Tm2Te4O11 (C2/c): calculated and measured properties

### Volume
| source | value | notes |
|---|---|---|
| r2SCANh | 14.04 Å³/atom | calculated |
| r2SCAN | 14.13 Å³/atom | calculated |
| r2SCAN+rVV10 | 13.79 Å³/atom | calculated |
| expt. | 14.14 Å³/atom | diffraction |